tetragonal KCu2SbSe4 (space group I-42m, no. 121) was studied in HSE, where its formation energy equals -0.4 eV per atom.
Within r2SCAN, from the optical spectrum, CaLaSiI3 (space group P-3m1) is found to have a plasma energy of the free electrons of 2.21 eV.
Within HSE, monoclinic MgInGaTe2Se2 (space group C2, no. 5) is found to have a calculated band gap of 2.0 eV.
Within strained cells' levels (r2SCAN, without spin-orbit coupling), tetragonal HgAs2 (space group P43212, no. 96) is found to have an electrons' deformation potential of 1.1 eV.
Within r²SCAN, Hg2AsO3 (space group P-31m) is found to have a calculated Kane energy of the transition across the least direct gap of 0.01 eV.
Within r2SCANh, orthorhombic Be3P2 (space group Ibam, no. 72) is found to have a calculated least direct gap of 1.75 eV, a density of 2.19 g/cm³ and an energy above competing phases of 19 meV/atom. Experimentally, Be3P2 (Mn2O3 type, Ia-3) has a density of 2.234 g/cm³.
Within r2SCAN+D4, monoclinic TaNbSi4P8 (space group Pm, no. 6) is found to have a calculated band gap of 0.0 eV.
Y3RhO (space group Cmcm) was studied in r²SCAN, where its density equals 6.30 g/cm³, its energy above competing phases equals 82 meV/atom, its cohesive energy equals 5.75 eV/atom and its states at Fermi level equals 0.64 per eV per atom.
Within r²SCAN, ZnSc6N4 (space group I4/mmm) is found to have a density of 4.32 g/cm³, an energy above competing phases of 49 meV/atom, a cohesive energy of 5.72 eV/atom and a states at Fermi level of 0.34 per eV per atom.
Within r2SCAN+rVV10, HgPt2Se3 (space group P-3m1) is found to have a formation energy of -0.4 eV per atom.
orthorhombic YHfOF5 (space group Pmc21, no. 26) was studied in r²SCAN, where its bulk modulus equals 104 GPa.
tetragonal TiNb4O5 (space group P4/mmm, no. 123) was studied in r²SCAN, where its energy above competing phases equals 13 meV/atom and its states at Fermi level equals 0.28 per eV per atom.
Within r2SCAN+rVV10, monoclinic AgAsS2 (space group Cc, no. 9) is found to have a volume of 21 Å³ per atom. When AgAsS2 (R-3) is measured, the volume is 21.44 Å³/atom (diffraction).
the (0001) rhombohedral GeTe surface (space group R-3m, no. 166) was studied in r2SCAN+rVV10, where its surface energy equals 0.1 J/m².
Within linear response in r2SCAN, tetragonal LiGa2Ge2 (space group I-42d, no. 122) is found to have an electron-phonon coupling λ of 0.52.
rhombohedral PdBe2 (space group R-3m, no. 166) was studied in GGA-PBEsol, where its calculated band gap equals 0.0 eV.